Computed values

According to r²SCAN, tetragonal Au5LiSi (space group P4/mmm) has a mean atomic volume of 17 Å3/atom.
According to r²SCAN, PoO2 (space group P42/mmc) has a mean atomic volume of 16 Å3/atom. When PoO2 (Fm-3m) is measured, the volume is 15.33 Å³/atom (diffraction).
At the r²SCAN level, cubic KO3Te (space group Fm-3m) shows a mean atomic volume of 14 Å3/atom.
According to r²SCAN+rVV10, orthorhombic AgMg2ScSe4 (space group Cmmm) has a mean atomic volume of 21 Å3/atom.
At the r²SCAN level, monoclinic CaNi2O4 (space group P21/m) shows a mean atomic volume of 11 Å3/atom.
At the r²SCAN level, ScSbO3 (space group Pna21) shows a mean atomic volume of 13 Å3/atom.
According to LDA, monoclinic LaNaO6ScTa (space group Pc) has a mean atomic volume of 12 Å3/atom.
According to r²SCAN, chalcopyrite InLiTe2 has a mean atomic volume of 33 Å3/atom.
At the r²SCAN+rVV10 level, rhombohedral Ca2Cl2Te5Y4 (space group R-3m) shows a mean atomic volume of 29 Å3/atom.
According to HSEsol, rhombohedral CaF3Tl (space group R3c) has a mean atomic volume of 17 Å3/atom.
According to r²SCAN, Zn2GeON2 (space group I-4m2) has a mean atomic volume of 11 Å3/atom.
According to r²SCAN, orthorhombic CrS3Y (space group Pnma) has a mean atomic volume of 19 Å3/atom.
According to r²SCAN, tetragonal BeN2Si (space group P-4m2) has a mean atomic volume of 8 Å3/atom. Experiment gives BeN2Si (Pna21) a volume of 8.36 Å³/atom (diffraction).
According to HSE06, triclinic Cs2Li2O4Sn (space group P-1) has a mean atomic volume of 18 Å3/atom.
According to r²SCAN, tetragonal Sc2Te2Zr (space group I4/mmm) has a mean atomic volume of 27 Å3/atom.
At the r²SCAN level, Li2BaW2O8 (space group P21/c) shows a mean atomic volume of 17 Å3/atom.
At the r²SCAN level, hexagonal Al5Nb3O12 (space group P63/m) shows a mean atomic volume of 10 Å3/atom.
At the r²SCAN level, rhombohedral CaSnTe2 (space group R-3m) shows a mean atomic volume of 33 Å3/atom.
At the r²SCAN+rVV10 level, triclinic K2Mg3Te4 (space group P1) shows a mean atomic volume of 34 Å3/atom.
According to r²SCAN, NiCrO2 (space group C2/m) has a mean atomic volume of 11 Å3/atom.
At the r²SCAN level, trigonal C8Hf11Zr4 (space group P3m1) shows a mean atomic volume of 16 Å3/atom.
According to r²SCAN, orthorhombic Pt2Ta (space group Immm) has a mean atomic volume of 16 Å3/atom. In the lab, Pt2Ta (Cmcm) shows a volume of 15.90 Å³/atom (diffraction).
At the PBEsol level, monoclinic Cu7Ge8MgO24 (space group P2/m) shows a mean atomic volume of 12 Å3/atom.
According to HSE06, wurtzite-derived N4WZn3 has a mean atomic volume of 12 Å3/atom.
According to PBEsol, tetragonal Au2CaSi2 (space group I4/mmm) has a mean atomic volume of 19 Å3/atom. Experimentally, it has a volume of 18.70 Å³/atom (diffraction).
At the r²SCAN level, CoCu2Al7 (space group I4/mmm) shows a mean atomic volume of 15 Å3/atom.
At the r²SCANh level, LiGaAs4 (space group P41) shows a mean atomic volume of 24 Å3/atom.
At the r²SCAN+rVV10 level, CsZnSb (space group P63/mmc) shows a mean atomic volume of 36 Å3/atom.
According to r²SCAN, orthorhombic CuLi3 (space group Pnma) has a mean atomic volume of 17 Å3/atom.
According to r²SCAN, orthorhombic CrMnSi4 (space group F222) has a mean atomic volume of 12 Å3/atom.
According to r²SCAN, CdSbAs (space group Pna21) has a mean atomic volume of 32 Å3/atom.
At the r²SCAN+U level, monoclinic O8TiW3 (space group Pm) shows a mean atomic volume of 11 Å3/atom.